Simulation summary

RbLaO2 (R-3m) was studied in Boltzmann equation in r²SCAN, where its share of the lattice thermal conductivity that is tunnelling between modes at 300 K by the Boltzmann equation in r2SCAN equals 3.64 %, its ratio of the best direction's lattice thermal conductivity to the worst's at 300 K by the Boltzmann equation in r2SCAN equals 2.31, its lattice thermal conductivity in r2SCAN at 300 K in the worst direction equals 2.36 W/(m K), its mean width of the phonons, as a share of their frequency, at 300 K by the Boltzmann equation in r2SCAN equals 3.16 % and its mean lattice thermal conductivity at 300 K by the Boltzmann equation in r2SCAN equals 4.42 W/(m K).

Within Boltzmann equation in r²SCAN, beta-Mg3As2 (P-3m1) is found to have a share of the lattice thermal conductivity that is tunnelling between modes at 300 K by the Boltzmann equation in r2SCAN of 10.67 %, a ratio of the best direction's lattice thermal conductivity to the worst's at 300 K by the Boltzmann equation in r2SCAN of 1.14, a lattice thermal conductivity in its worst direction at 300 K by the Boltzmann equation in r2SCAN of 1.87 W/(m K), a mean width of the phonons, as a share of their frequency, at 300 K by the Boltzmann equation in r2SCAN of 4.71 % and a mean lattice thermal conductivity in r2SCAN at 300 K of 1.95 W/(m K).

scheelite-type HfGeO4 was studied in Boltzmann equation in r²SCAN, where its share of the lattice thermal conductivity that is tunnelling between modes at 300 K by the Boltzmann equation in r2SCAN equals 2.99 %, its ratio of the best direction's lattice thermal conductivity to the worst's at 300 K by the Boltzmann equation in r2SCAN equals 1.42, its lattice thermal conductivity in r2SCAN at 300 K in the worst direction equals 9.70 W/(m K), its mean width of the phonons, as a share of their frequency, at 300 K by the Boltzmann equation in r2SCAN equals 1.08 % and its mean lattice thermal conductivity at 300 K by the Boltzmann equation in r2SCAN equals 12.46 W/(m K).

CuAlGeTe4 (I-4) was studied in Boltzmann equation in r²SCAN, where its share of the lattice thermal conductivity that is tunnelling between modes at 300 K by the Boltzmann equation in r2SCAN equals 0.77 %, its ratio of the best direction's lattice thermal conductivity to the worst's at 300 K by the Boltzmann equation in r2SCAN equals 1.03, its lattice thermal conductivity in its worst direction at 300 K by the Boltzmann equation in r2SCAN equals 5.15 W/(m K), its mean width of the phonons, as a share of their frequency, at 300 K by the Boltzmann equation in r2SCAN equals 1.49 % and its mean lattice thermal conductivity in r2SCAN at 300 K equals 5.26 W/(m K).

Within Boltzmann equation in r²SCAN+rVV10, BiInSe3 (R3m) is found to have a share of the lattice thermal conductivity that is tunnelling between modes at 300 K by the Boltzmann equation in r2SCAN of 13.11 %, a ratio of the best direction's lattice thermal conductivity to the worst's at 300 K by the Boltzmann equation in r2SCAN of 2.63, a lattice thermal conductivity in its worst direction at 300 K by the Boltzmann equation in r2SCAN of 0.47 W/(m K), a mean width of the phonons, as a share of their frequency, at 300 K by the Boltzmann equation in r2SCAN of 4.99 %, a mean lattice thermal conductivity at 300 K by the Boltzmann equation in r2SCAN of 0.97 W/(m K) and a mean lattice thermal conductivity in r2SCAN with dispersion forces at 300 K in grains of 20 nm of 0.602 W/(m K).

GaAl2N3 (Cm) was studied in Boltzmann equation in r²SCAN, where its share of the lattice thermal conductivity that is tunnelling between modes at 300 K by the Boltzmann equation in r2SCAN equals 0.10 %, its ratio of the best direction's lattice thermal conductivity to the worst's at 300 K by the Boltzmann equation in r2SCAN equals 1.47, its lattice thermal conductivity in its worst direction at 300 K by the Boltzmann equation in r2SCAN equals 105.82 W/(m K), its mean width of the phonons, as a share of their frequency, at 300 K by the Boltzmann equation in r2SCAN equals 0.26 %, its mean lattice thermal conductivity at 300 K by the Boltzmann equation in r2SCAN equals 129.22 W/(m K) and its mean lattice thermal conductivity in r2SCAN at 300 K in grains of 20 nm equals 14.4 W/(m K).

Ca6PbO8 (Fm-3m) was studied in Boltzmann equation in r²SCAN, where its share of the lattice thermal conductivity that is tunnelling between modes at 300 K by the Boltzmann equation in r2SCAN equals 4.23 %, its ratio of the best direction's lattice thermal conductivity to the worst's at 300 K by the Boltzmann equation in r2SCAN equals 1.00, its lattice thermal conductivity in its worst direction at 300 K by the Boltzmann equation in r2SCAN equals 7.67 W/(m K), its mean width of the phonons, as a share of their frequency, at 300 K by the Boltzmann equation in r2SCAN equals 1.88 % and its mean lattice thermal conductivity in r2SCAN at 300 K equals 7.67 W/(m K).

Within Boltzmann equation in r²SCAN, Th2N2Se (P-3m1) is found to have a share of the lattice thermal conductivity that is tunnelling between modes at 300 K by the Boltzmann equation in r2SCAN of 0.39 %, a ratio of the lattice thermal conductivity in r2SCAN at 300 K in the best direction to that in the worst of 2.4, a lattice thermal conductivity in r2SCAN at 300 K in the worst direction of 7.95 W/(m K), a mean width of the phonons, as a share of their frequency, in r2SCAN at 300 K of 0.7 % and a mean lattice thermal conductivity at 300 K by the Boltzmann equation in r2SCAN of 15.36 W/(m K).

KLiZnO2 (C2/m) was studied in Boltzmann equation in r²SCAN, where its share of the lattice thermal conductivity that is tunnelling between modes at 300 K by the Boltzmann equation in r2SCAN equals 7.00 %, its ratio of the best direction's lattice thermal conductivity to the worst's at 300 K by the Boltzmann equation in r2SCAN equals 2.66, its lattice thermal conductivity in its worst direction at 300 K by the Boltzmann equation in r2SCAN equals 2.35 W/(m K), its mean width of the phonons, as a share of their frequency, at 300 K by the Boltzmann equation in r2SCAN equals 2.90 % and its mean lattice thermal conductivity in r2SCAN at 300 K equals 3.99 W/(m K).

double perovskite Ca3WO6 was studied in Boltzmann equation in r²SCAN, where its share of the lattice thermal conductivity that is tunnelling between modes at 300 K by the Boltzmann equation in r2SCAN equals 24.62 %, its ratio of the best direction's lattice thermal conductivity to the worst's at 300 K by the Boltzmann equation in r2SCAN equals 1.10, its lattice thermal conductivity in its worst direction at 300 K by the Boltzmann equation in r2SCAN equals 2.48 W/(m K), its mean width of the phonons, as a share of their frequency, in r2SCAN at 300 K equals 4.3 % and its mean lattice thermal conductivity in r2SCAN at 300 K equals 2.61 W/(m K).

Within Boltzmann equation in r²SCAN+rVV10, orthorhombic ZnGeN2 (Pna2_1) is found to have a share of the lattice thermal conductivity that is tunnelling between modes at 300 K by the Boltzmann equation in r2SCAN of 0.30 %, a ratio of the best direction's lattice thermal conductivity to the worst's at 300 K by the Boltzmann equation in r2SCAN of 1.07, a lattice thermal conductivity in its worst direction at 300 K by the Boltzmann equation in r2SCAN of 64.75 W/(m K), a mean width of the phonons, as a share of their frequency, at 300 K by the Boltzmann equation in r2SCAN of 0.68 % and a mean lattice thermal conductivity at 300 K by the Boltzmann equation in r2SCAN of 66.84 W/(m K).

LaTiSbO6 (P312) was studied in Boltzmann equation in r²SCAN, where its share of the lattice thermal conductivity that is tunnelling between modes at 300 K by the Boltzmann equation in r2SCAN equals 5.00 %, its ratio of the best direction's lattice thermal conductivity to the worst's at 300 K by the Boltzmann equation in r2SCAN equals 1.24, its lattice thermal conductivity in its worst direction at 300 K by the Boltzmann equation in r2SCAN equals 4.27 W/(m K), its mean width of the phonons, as a share of their frequency, at 300 K by the Boltzmann equation in r2SCAN equals 2.00 % and its mean lattice thermal conductivity in r2SCAN at 300 K equals 4.95 W/(m K).

kesterite Ag2ZnGeS4 (I-4) was studied in Boltzmann equation in r²SCAN, where its share of the lattice thermal conductivity that is tunnelling between modes at 300 K by the Boltzmann equation in r2SCAN equals 16.10 %, its ratio of the best direction's lattice thermal conductivity to the worst's at 300 K by the Boltzmann equation in r2SCAN equals 1.22, its lattice thermal conductivity in its worst direction at 300 K by the Boltzmann equation in r2SCAN equals 0.66 W/(m K), its mean width of the phonons, as a share of their frequency, at 300 K by the Boltzmann equation in r2SCAN equals 4.18 % and its mean lattice thermal conductivity at 300 K by the Boltzmann equation in r2SCAN equals 0.76 W/(m K).

Measurements on AlTaO4 (C2/m) find a thermal conductivity of 3.9 W/(m K) (polycrystal, 94.5% dense, 298 K, laser flash with DSC heat capacity). AlTaO4 (Pbcn) was studied in Boltzmann equation in r²SCAN, where its share of the lattice thermal conductivity that is tunnelling between modes at 300 K by the Boltzmann equation in r2SCAN equals 5.55 %, its ratio of the best direction's lattice thermal conductivity to the worst's at 300 K by the Boltzmann equation in r2SCAN equals 2.04, its lattice thermal conductivity in its worst direction at 300 K by the Boltzmann equation in r2SCAN equals 6.91 W/(m K), its mean width of the phonons, as a share of their frequency, at 300 K by the Boltzmann equation in r2SCAN equals 1.23 % and its mean lattice thermal conductivity in r2SCAN at 300 K equals 11.21 W/(m K).

In the lab, CuGaS2 (I-42d) shows a thermal conductivity of 9.3 W/(m K) (295 K). Within Boltzmann equation in r²SCAN, chalcopyrite CuGaS2 is found to have a share of the lattice thermal conductivity that is tunnelling between modes at 300 K by the Boltzmann equation in r2SCAN of 1.52 %, a ratio of the best direction's lattice thermal conductivity to the worst's at 300 K by the Boltzmann equation in r2SCAN of 1.14, a lattice thermal conductivity in r2SCAN at 300 K in the worst direction of 10.6 W/(m K), a mean width of the phonons, as a share of their frequency, at 300 K by the Boltzmann equation in r2SCAN of 2.77 % and a mean lattice thermal conductivity at 300 K by the Boltzmann equation in r2SCAN of 11.07 W/(m K).

Within Boltzmann equation in r²SCAN, LiMgAlMo3O12 (P-1) is found to have a share of the lattice thermal conductivity that is tunnelling between modes at 300 K by the Boltzmann equation in r2SCAN of 33.89 %, a ratio of the best direction's lattice thermal conductivity to the worst's at 300 K by the Boltzmann equation in r2SCAN of 1.25, a lattice thermal conductivity in r2SCAN at 300 K in the worst direction of 1.51 W/(m K), a mean width of the phonons, as a share of their frequency, at 300 K by the Boltzmann equation in r2SCAN of 4.00 % and a mean lattice thermal conductivity at 300 K by the Boltzmann equation in r2SCAN of 1.67 W/(m K).